Within DFT-PBEsol, Ga<sub>3</sub>Cu<sub>2</sub>Ta in P4/mmm is found to have a volume per atom of 14.2 A^3/atom.
Within DFT-HSE06, Ru3Pt2Ni in P4/mmm (-0.75% biaxial strain in the (100) plane) is found to have a volume per atom of 13.3 A^3/atom.
Within rVV10, SnZnTi<sub>6</sub> in Pm-3 is found to have a volume per atom of 17.3 A^3/atom.
Within DFT-r2SCAN, GaPt<sub>6</sub>Mg in P4/mmm is found to have a volume per atom of 15.0 A^3/atom.
Within PET-OMat-S (machine-learned potential), Cu<sub>4</sub>TiAgPt<sub>4</sub> in Pmmm (external pressure of 5 GPa) is found to have a volume per atom of 14.0 A^3/atom.
Na<sub>2</sub>Cs<sub>2</sub>PoTe in Imma was studied in DFT-PBEsol, where its volume per atom equals 40.4 A^3/atom.
InAgSc<sub>2</sub> in P4/mmm (external pressure of 1 GPa) was studied in HSE03, where its volume per atom equals 21.1 A^3/atom.
Within DFT-r2SCAN, SnCd<sub>4</sub>S<sub>5</sub> in I4/mmm is found to have a volume per atom of 21.1 A^3/atom.
VSe<sub>2</sub> in P4<sub>2</sub>/mnm was studied in DFT-r2SCAN (remark: doubtful: it relaxed to a cell whose proportions differ from the given one's by over 8%), where its volume per atom equals 21.5 A^3/atom.
Experimentally, HfGeO4 (I41/a) has a volume of 10.34 Å³/atom (diffraction). Within DFT-PBEsol, scheelite-type HfGeO<sub>4</sub> is found to have a volume per atom of 10.2 A^3/atom.
Mn<sub>2</sub>Sr<sub>2</sub>OSe<sub>2</sub>F<sub>2</sub> in I4/mmm (external pressure of 12 GPa) was studied in PET-OMat-S (machine-learned potential), where its volume per atom equals 16.1 A^3/atom.
InGa3AsSb3 in Pm was studied in r2SCAN+D3(BJ), where its volume per atom equals 28.4 A^3/atom.